Calculated properties

crystal & space group & system & method & remark & result & experiment \\
\hline
BiTe & P3̄m1, trigonal & neutral tellurium-on-bismuth antisite (site 3 of 3), 36-atom host supercell, Bi-rich regime & MACE-MPA-0+D3(BJ) (machine-learned potential) & - & formation energy E_f 0.1 eV & - \\
CdZn3S4 & - & (11-20) film, about 8 Å thick (on the ordered crystal's own axes), with O for the outermost S & HSE06@PBE & - & ionisation energy 6.9 eV & - \\
cotunnite-type CaH₂ (010) surface & - & thickness t = 5.3 Å & SCAN & - & ionisation energy 4.8 eV & - \\
HfPdBi & I4mm, tetragonal & - & PET-OMat-S (machine-learned potential) & - & atomic volume 22 Å³ per atom & - \\
PdNiGe₂ (100) surface & Pmn2₁, orthorhombic & thickness t = 5.3 Å & DFT-PBEsol & - & density of states N(E) averaged over approximately E_F ± 0.2 eV 0.461 states/eV per atom & - \\
Nb₃AlCN₃ & Pmm2, orthorhombic & boron substituting for carbon, 1-in-4 replacement & optB88-vdW & - & density of states N(E) averaged over approximately E_F ± 0.4 eV 0.328 states/eV per atom & - \\
PtCuAl4 & I422 & (100) surface, 9.1 Å film & revPBE & doubtful & density of states N(E) averaged over approximately E_F ± 0.2 eV 0.305 states/eV per atom & - \\
Nb₂C & - & thin film exposing the (101̄0) face, thickness of about 11 Å, with substitution of the outermost Nb by Ta & DFT (LDA) & - & work function φ 3.9 eV & - \\
YCl & R3̄m, rhombohedral & - & PBE+D3(BJ) & - & density of states N(E) averaged over approximately E_F ± 0.2 eV 1.606 states/eV per atom; mean Fermi speed 0.932 10⁵ m/s & - \\
CrCTe (100) surface & Pmn2₁, orthorhombic & thickness t = 8.5 Å & DFT-PBE & - & work function φ 4.5 eV & - \\
Ru₅Si₃ & Pbam, orthorhombic & neutral ruthenium vacancy (next to 8 Ru and 6 Si), 32-atom host supercell, Si-rich regime & revTPSS & doubtful: it includes the strain energy of another functional's geometry & formation energy E_f 1.9 eV & - \\
Sc₂GaN₃ (100) surface & Cmc2₁, orthorhombic & thickness t = 5.4 Å & DFT-r2SCAN & - & surface energy γ 1.7 J m⁻² & - \\
orthorhombic tridymite (SiO₂) & C222₁, orthorhombic & (110)-oriented surface, thickness t = 13.2 Å & DFT-PBE & - & calculated direct band gap 1.593 eV & bulk SiO2 (P42/mnm): optical gap 8.75 eV (single crystal, 290 K, optical absorption threshold) \\
α-MnSO₄ & - & neutral manganese vacancy, 36-atom supercell & DFT-PBE & - & net spin magnetization integrated over the cell 23 μB; largest on-site spin moment 4.426 μB & - \\
ordered Ga₀.₂Al₀.₈As₀.₈Sb₀.₂ (112̄0) surface & R3m, rhombohedral & thickness t = 4.1 Å & DFT-PBEsol & - & electron affinity χ 3.8 eV & - \\
K₂Au₃ (100) surface & Immm, orthorhombic & thickness t = 4.8 Å & DFT-r2SCAN & - & work function φ 3.4 eV & - \\